First-principles data

Q: What does HSE06 give for SrAlInSnO$_{6}$ in No. 146?
A: The theoretical VBM–CBM gap is 3.74 eV.

Task: estimate the LDA result for CsC (cesium carbide) in No. 71.
Answer: cell volume per atom 31.5 Å^3/atom

Q: What does r2SCAN give for In$_{2}$Al$_{3}$N$_{5}$ (indium aluminum nitride) in No. 160 (at 15 GPa)?
A: The lattice constant a is 3.170 Å, the lattice constant c is 39.69 Å, the density is 5.490 g/cm3, the mean NN distance is 1.886 Å, the minimum first-shell coordination distance d$_{min}$ of Al is 1.813 Å and the first-shell Al bond distance (max.) is 1.919 Å.

Task: estimate the HSE06 result for Sr$_{2}$CaMoO$_{6}$ (strontium calcium molybdenum oxide) in No. 12.
Answer: theoretical lowest direct bandgap 3.791 eV
Experimentally, Sr2CaMoO6 (P21/c) has a band gap of 2.7 eV (powder, diffuse reflectance).